Calculated properties

At the rSCAN level, a sheet of InGaTe2 (remark: doubtful) shows an electron affinity of 4.02 eV.
According to GGA-PBEsol, tetragonal RbHg<sub>2</sub>AsSe [I-4m2] (remark: doubtful) has a mean distance to the nearest neighbour of 2.766 Å and a lattice constant c of 15.13 Å.
At the GGA-PBE level, a free-standing 2D crystal of LiSbSe<sub>2</sub> (remark: without LO-TO splitting) shows a highest zone-center phonon of 267 cm-1.
According to HSE06 hybrid DFT, SnGe3Si2N8 [Pm] (+4.5% shear strain between [001] and [010]) has a calculated smallest direct gap of 3.710 eV.
At the PBE+D3(BJ) level, TaMoS3Se [P3m1] shows a lattice constant a of 3.259 Å, a lattice constant c of 12.13 Å, a density of 6.726 g/cm³, a mean distance to the nearest neighbour of 2.455 Å, a shortest distance from Ta to its first shell of neighbours of 2.457 Å and a longest distance from Ta to its first shell of neighbours of 2.460 Å.
According to r2SCAN meta-GGA, rhombohedral lead zirconium tin oxide Pb<sub>2</sub>ZrSnO<sub>6</sub> [R3m] has a hole mass (harmonic mean over directions) of 0.896 m_e and an energy relative to the P4mm structure of -16.52 meV/atom.
At the HSE06@PBE level, WSSe [R3m] shows a calculated band gap of 1.26 eV. In the lab, WSSe (R3m) shows an optical gap of 1.84 eV (film, 1 layer, photoluminescence band centre).
At the mBJ level, monoclinic yttrium indium aluminum nitride Y<sub>3</sub>InAlN<sub>5</sub> [Cm] shows an electron effective mass of 0.51 m_e.
At the GGA-PBEsol level, monoclinic cobalt palladium silicide CoPd<sub>3</sub>Si<sub>4</sub> [Pm] shows a mean distance from the Pd site to its 10 nearest neighbours of 2.626 Å.
At the r2SCAN meta-GGA level, AlBAs2 [C2/m] (remark: doubtful: it includes the strain energy of another functional's geometry) shows a formation energy of -0.07 eV/atom.
According to DFT-LDA, orthorhombic GaYBN<sub>3</sub> [Cmcm] (remark: doubtful: it includes the strain energy of another functional's geometry) has a formation energy of -0.78 eV/atom.
At the EAM (force field) level, cubic Ti-Ag compound Ti<sub>3</sub>Ag [Pm-3m] shows a volume of 18.0 Å³/atom. In the lab, Ti3Ag (P4/mmm) shows a volume of 17.31 Å³/atom (diffraction).